DFT results

rVV10 predicts that CrNbS4 (space group P-6m2) (-1.2% biaxial strain in the (0001) plane) (remark: doubtful) has an average volume per atom of 18.0 Å³/atom.

PET-OMat-S+D3(BJ) (machine-learned potential) predicts that HgCd₄Se₂Te₃ (space group Imm2, no. 44) has an average volume per atom of 32.3 Å³/atom.

rev-vdW-DF2 predicts that InB7N8 (space group Amm2) has an average volume per atom of 10.0 Å³/atom.

PBEsol predicts that InAu (space group R-3m, no. 166) has an average volume per atom of 21.5 Å³/atom.

MACE-MPA-0 (machine-learned potential) gives MnCoPt (space group P3m1) (remark: doubtful) an average volume per atom of 13.4 Å³/atom.

When CrSi2 (P6422) at ambient pressure is measured, the volume is 12.02 Å³/atom (diffraction). r2SCAN gives hexagonal chromium disilicide (at 4.5 GPa) an average volume per atom of 11.4 Å³/atom.

PBEsol predicts that WTiGe (space group P-62m, no. 189) (+1% biaxial strain in the (11-20) plane) has an average volume per atom of 15.6 Å³/atom.

Measurements on SnS (Pnma) find a volume of 24.19 Å³/atom (diffraction). PET-OMat-S (machine-learned potential) gives tin monosulfide (SnS) (space group P-6m2, no. 187) an average volume per atom of 25.1 Å³/atom.

In experiments on unstrained Pb2CrO5 (C2/m), the volume is 16.03 Å³/atom (diffraction). PET-MAD-S 1.6 (machine-learned potential) predicts that phoenicochroite (Pb₂CrO₅) (+1.6% uniaxial strain along [100]) has an average volume per atom of 16.4 Å³/atom.

PBE predicts that Cs2PdI2F4 (space group C2/m) (+2.4% biaxial strain in the (010) plane) has an average volume per atom of 33.3 Å³/atom.

When GaAs (F-43m) at ambient pressure is measured, the volume is 22.59 Å³/atom (diffraction). GFN1-xTB (tight binding) predicts that SC16 GaAs (space group Pa-3) (at 1 GPa) has an average volume per atom of 21.7 Å³/atom.

PBEsol predicts that Ni4Si3Ge (space group Pm) (+1% uniaxial strain along [100]) has an average volume per atom of 12.2 Å³/atom.

MS2 gives NbCrN2 (space group P-6m2) an average volume per atom of 9.6 Å³/atom.

PET-MAD-S 1.6 (machine-learned potential) gives ordered In₀.₈₇₅Ga₀.₁₂₅As (space group Pm, no. 6) an average volume per atom of 27.7 Å³/atom.

Experiment gives Sc2O3 (Ia-3) a volume of 11.96 Å³/atom (diffraction). PET-MAD-S 1.6 (machine-learned potential) predicts that Sc2O3 (space group R-3c) has an average volume per atom of 11.7 Å³/atom.

PBEsol predicts that Ti₂PbSiO₈ (space group P3m1, no. 156) has an average volume per atom of 24.2 Å³/atom.